hexagonal UAuSn [P6$_{3}$mc] by r²SCAN → largest local moment 2.69 μ_B, magnetization 0.00 T, magnitude of the spin polarisation P at the Fermi energy 0.00 %, E(lowest non-FM order) − E(FM) -24 meV per magnetic atom [measured: UAuSn (alloy, P63/mmc): ordered moment 1.1 μB (for U, neutron powder diffraction)]
hexagonal YTaN$_{2}$ [P6$_{3}$/mmc], (10$\bar{1}$0) slab by r²SCAN → vacuum work function 3.00 eV
hexagonal LuGa$_{3}$ [P6$_{3}$/mmc], (10$\bar{1}$0) slab by r²SCAN → vacuum work function 4.49 eV
monoclinic Pt$_{8}$CuAg$_{15}$ [Cm] by r2SCAN+rVV10 → average volume per atom 16.0 Å^3/atom
rhombohedral K$_{3}$Ag$_{3}$Bi$_{2}$ [R$\bar{3}$m] by r²SCAN → calculated density 5.53 g/cm^3, E$_{compound}$ − E$_{competing}$ phases -6 meV per atom, cohesive energy 2.31 eV atom⁻¹
trigonal Bi$_{2}$Mg$_{4}$O$_{9}$ [P$\bar{3}$c1] by r²SCAN → ΔH$_{f}$ -2.04 eV atom⁻¹
trigonal YAl$_{3}$S$_{6}$ [P$\bar{3}$1c] by r²SCAN → shear modulus μ 7 GPa, Young's modulus 19 GPa
hexagonal Cu$_{3}$Nb$_{7}$O$_{19}$ [P6$_{3}$/m], (10$\bar{1}$0) slab by r²SCAN → surface formation energy 0.95 J m⁻²
trigonal Li$_{12}$Mg$_{3}$Zr$_{6}$N$_{14}$ [P$\bar{3}$], neutral N vacancy, N-rich chemical potentials by r²SCAN → E$_{f}$ 4.33 eV
tetragonal NbO$_{2}$Br [P4/n] by r²SCAN → bulk modulus 32 GPa
rhombohedral BaLa$_{3}$Sb$_{3}$ [R3c] by r2SCAN+rVV10 (remark: the magnetic order is undecided) → net spin moment 0.09 μ_B/atom
tetragonal Th$_{2}$HfC$_{2}$Se$_{2}$ [I4$_{1}$/acd] by r²SCAN → shear modulus μ 58 GPa, Young's modulus 143 GPa